Simulation summary

With SevenNet-l3i5 (machine-learned potential), we obtain for BNbO<sub>4</sub> in I4<sub>1</sub>/amd, tetragonal a mean atomic volume of 9.2 A^3/atom. As measured, it has a volume of 8.81 Å³/atom (diffraction). With LDA (VWN), we obtain for Bi<sub>2</sub>MnTe<sub>4</sub> in R-3m, rhombohedral a total magnetic moment per atom of 0.71 μ_B/atom. Calculations on the (11-20) surface of CuPt-ordered InGaSb2 in R3m (11.4 Å film) with DFT (r2SCAN) yield a computed direct gap E<sub>g</sub>,dir of 0.744 eV. In experiments on bulk Ga0.5In0.5Sb (alloy, F-43m), the band gap is 0.43 eV. With DFT (PBE), we obtain for BaSrHfZrO6 in P4/nmm a computed band gap of 3.39 eV. Calculations on Ta<sub>2</sub>CN(100) in Imm2, orthorhombic (t<sub>film</sub> = 4.5 Å) with r2SCAN+SOC (remark: doubtful: it includes the strain energy of another functional's geometry) yield a γ<sub>surf</sub> of 3.17 J/m2. With DFT (PBEsol), we obtain for Sb<sub>2</sub>SeSI<sub>2</sub> in Pmn2<sub>1</sub>, orthorhombic an average distance between Se and its 3 nearest neighbours of 2.742 Å. Calculations on the (110) surface of InN in F-43m (10.7 Å film) with PBE+D4 yield a conduction band minimum below the vacuum level of 4.80 eV. Experimentally, InN (P63mc) has an electron affinity of 5.8 eV (approximate). Calculations on Pb<sub>2</sub>Cs<sub>2</sub>I<sub>5</sub>Br in I4/mmm, tetragonal with DFT (PBE) yield a S-wave velocity of the polycrystalline material of 1.222 km s⁻¹ and a Debye temperature from elastic wave velocities of 109.8 K. Calculations on a 2D form of BiSbSe<sub>2</sub>I<sub>2</sub> in Pmc2<sub>1</sub>, orthorhombic (2-layer stack) with DFT (PBE) yield an E<sub>vac</sub> − E<sub>VBM</sub> of 6.04 eV. With DFT (PBEsol), we obtain for a (001) slab of Fe<sub>2</sub>MgO<sub>3</sub> (t ≈ 13 Å, outermost Fe atoms replaced with Ni) a work function Φ of 4.61 eV. With DFT (PBE), we obtain for In incorporated on the Zn sublattice (site 4 of 5) in zinc oxide in R3m, rhombohedral (6.67% In doping) a computed maximum bandgap in the neighbourhood of the Fermi energy of 0.297 eV and a computed energy gap between occupied and unoccupied states of 0.000 eV. When undoped ZnO (phase not stated) is measured, the band gap is 3.37 eV (direct, bulk, approximate). With WC, we obtain for ZnIn2Te4 in I-4 a mean atomic volume of 32.4 A^3/atom. Calculations on Zn incorporated on the Ga sublattice (site 4 of 8) in ordered GaSe<sub>0.5</sub>S<sub>0.5</sub> in P3m1, trigonal (12.5% Zn doping) with PBEsol+D3(BJ)+U yield a computed maximum bandgap in the neighbourhood of the Fermi energy of 0.671 eV and a computed energy gap between occupied and unoccupied states of 0.000 eV. Calculations on cadmium oxide(110) in F-43m, cubic (t<sub>film</sub> = 9.0 Å) with DFT (PBEsol) yield a mean nearest-neighbour distance of 2.145 Å, a separation of the film's two opposite outermost atomic planes of 7.233 Å and a closest atom–atom distance of 2.081 Å. Calculations on AlGaTlP<sub>3</sub>(010) in Imm2, orthorhombic (t<sub>film</sub> = 6.0 Å) with vdW-DF-cx yield a conduction band minimum below the vacuum level of 4.87 eV. Calculations on a neutral N vacancy (site 4 of 8) in SnSi5N8 in Pm (28-atom cell) with DFT (r2SCAN) yield a maximum change in position of a host atom of 0.566 Å.